{"compound": "ordered Mg0.25Zn0.75O", "space_group": "Pmm2, orthorhombic", "system": "P = 10 GPa", "method": "PBEsol", "m_e* [m_e]": 0.21}
{"compound": "SnTeO4", "space_group": "Cmmm", "method": "MACE-MPA-0+D3(BJ) (machine-learned potential)", "bulk elastic modulus [GPa]": 175}
{"compound": "C14 ScFe2", "system": "-2% (10-10) biaxial strain", "method": "LDA", "net magnetization [μ_B/atom]": 0.85, "expt.": "ScFe2 (P63/mmc): net moment = 0.773 μB/atom (at 4 K, from magnetisation isotherms, on a powder)"}
{"compound": "ZrAlCSi", "space_group": "R3m", "method": "PBE", "volume [Å^3/atom]": 14.7}